Calculated properties

PET-OMat-S (machine-learned potential) run on double perovskite Ba₂MnMoO₆ finished: cell volume per atom = 14.2 A^3/atom; vs observed: volume = 13.62 Å³/atom (diffraction)
PBEsol run on CoIr₂PdGe₄ (space group Pm, no. 6) finished: cell volume per atom = 14.9 A^3/atom
r2SCAN+rVV10 run on MoRuAl (space group P-6m2, no. 187) finished: cell volume per atom = 14.5 A^3/atom
PET-OMat-S (machine-learned potential) run on D019 WCo3 (space group P63/mmc), -1.2% biaxial strain in the (0001) plane finished: cell volume per atom = 11.3 A^3/atom; vs observed: unstrained WCo3 (P63/mmc): volume = 11.69 Å³/atom (diffraction)